Computed values

We ran HSE06 hybrid DFT on β-gallium(II) sulfide in P6₃/mmc and found that its calculated minimum direct energy gap is 2.71 eV and its calculated band gap with SOC is 2.40 eV. Experimentally, it has a smallest direct gap of 2.8 eV (298 K, approximate one-photon absorption edge) and a band gap of 2.55 eV (derivative of transmittance and reflectance spectra).